HSE06@PBE predicts that the (100) surface of InGaPAs (#31) (4.1 Å slab) has a computed minimum direct band gap of 2.437 eV. PW91 predicts that the (110) surface of TaVC2 (#123) (4.3 Å slab) (remark: doubtful: it includes the strain energy of another functional's geometry) has a surface energy σ of 1.58 J m⁻². B3LYP predicts that the neutral Sn vacancy (site 2 of 2) in TiSn3O8 (#65) (24-site supercell) has a computed maximum bandgap in the neighbourhood of the Fermi energy of 2.423 eV and a computed energy of the lowest unoccupied state relative to the highest occupied state of 0.000 eV. GGA-PBEsol predicts that the (111) surface of Pt3Cd (#221) (11.5 Å slab) has a surface energy σ of 1.46 J m⁻². GGA-PBEsol gives the (010) surface of WMoSi4 (#11) (6.8 Å slab) a computed VBM–CBM gap of 0.00 eV. SevenNet-l3i5+D3(BJ) (machine-learned potential) predicts that the (11-20) surface of MgGeN2 (P3m1) (6.4 Å film) has a surface energy σ of 1.47 J m⁻². PET-OMAD-S (machine-learned potential) predicts that Ge on the Ga site in GaSb (#156) (1/18 substitution) has a substitutional energy of 0.56 eV. PET-MAD-S 1.6 (machine-learned potential) gives the neutral Si vacancy in Si4GeC3 (#215) (pure-element reservoirs, 32-atom supercell) an E_form of 1.80 eV. PBEsol+D3 gives GaAlN2 (P3m1) (remark: doubtful: it includes the strain energy of another functional's geometry) an enthalpy of formation of -1.25 eV per atom. PBE+D3(BJ) predicts that Nb on the Sn site in TiSnS3Se (#156) (1/4 substitution) has a length of lattice vector a of 3.548 Å, a unit cell dimension c of 11.58 Å, an average distance from the dopant site to its 6 nearest neighbors of 2.475 Å and a volumetric strain based on volume per atom of -1.064 %. GGA-PBE gives the (110) surface of MnNiAgGa (#99) (6.1 Å slab) a mean nearest-neighbour (NN) spacing of 2.527 Å, a film thickness measured between the outermost atomic centers of 4.401 Å and a shortest interatomic contact of 2.347 Å. GGA-PBEsol gives Al on the Ge site (site 6 of 9) in Ge3Si (#156) (1/27 substitution) a substitutional energy of 0.46 eV. GGA-PBE predicts that the (010) surface of Ga (#64) (15.6 Å slab) (remark: doubtful) has a density of electronic states g(E) within roughly 0.2 eV on either side of the Fermi level of 0.502 states/eV per atom. revPBE+D3(BJ) gives the (101) surface of CaCdF4 (#123) (6.4 Å slab) an electron affinity χ of 3.59 eV. GGA-PBE gives a neutral In-on-Ga antisite (site 3 of 4) in InGa4N5 (R3m) (30-atom cell, from the pure elements) an E_form of 1.27 eV. GGA-PBE gives the (11-20) surface of FeNiTe2 (#164) (7.8 Å slab) (remark: doubtful) a density of electronic states g(E) within roughly 0.2 eV on either side of the Fermi level of 0.852 states/eV per atom. As measured, CaZn2As2 (P-3m1) has a volume of 21.03 Å³/atom (diffraction). PET-OMAD-S (machine-learned potential) gives CaZn2As2 (#164) a cell volume per atom of 20.4 A^3/atom. GGA-PBEsol predicts that the (11-20) surface of WC-type NbN (P-6m2) (8.8 Å film) has a surface energy σ of 3.23 J m⁻². r²SCAN gives the (010) surface of Cd5HgS6 (#8) (6.3 Å slab) a mean nearest-neighbour (NN) spacing of 2.492 Å, a film thickness measured between the outermost atomic centers of 4.527 Å and a shortest interatomic contact of 2.466 Å. LDA predicts that the (100) surface of YCrO3 (Pnma) (11.2 Å film) (remark: not the ground state) has a net magnetic moment μ of 0.60 μ_B/atom. Experiment gives Hf3N4 (cubic (c-Hf3N4), I-43d) a bulk modulus of 227 GPa. r²SCAN predicts that Hf3N4 (#220) has an incompressibility of 149 GPa. GGA-PBEsol gives Sn substituting for As in SrAs2O6 (P-31m) (1 in 6) a total spin moment m_s of the cell of 0.999 μ_B and a highest spin moment of any atom of 0.067 μ_B. RPBE predicts that Sc3GaIn2N6 (#6) has an electron band mass of 0.29 mₑ. GGA-PBEsol gives YSc2InN4 (#119) an enthalpy of formation of -1.42 eV per atom. vdW-DF-cx gives the (010) surface of ZrS2 (#14) (6.3 Å slab) an electron affinity χ of 3.35 eV. HSE06@PBE predicts that a sheet of WSeTe (P-3m1) (4 layers) has a computed VBM–CBM gap of 1.16 eV. GGA-PBE predicts that the (100) surface of LaPd2Si2 (#139) (4.3 Å slab) has a surface energy σ of 1.30 J m⁻². GGA-PBE gives In2GaAlO6 (#8) (remark: doubtful: it includes the strain energy of another functional's geometry) an excess enthalpy over a mechanical mixture of Cm Ga3AlO6 and Cm In3AlO6 of 19.66 meV per atom. When Sb (R-3m) is measured, the volume is 30.21 Å³/atom (299 K, diffraction). PET-MAD-S 1.6 (machine-learned potential) gives rhombohedral Sb (R-3m) a cell volume per atom of 31.7 A^3/atom. GGA-PBEsol gives O substituting for F in K2PtF6 (P-3m1) (5.56% O) a total spin moment m_s of the cell of 1 μ_B and a highest spin moment of any atom of 0.382 μ_B. GGA-PBE predicts that the (10-10) surface of CoCuSn2 (#164) (10.3 Å slab) (remark: doubtful: it includes the strain energy of another functional's geometry) has a surface energy σ of 1.01 J m⁻². LDA predicts that Ta2Nb5WC2N6 (#107) has a cell volume per atom of 10.4 A^3/atom.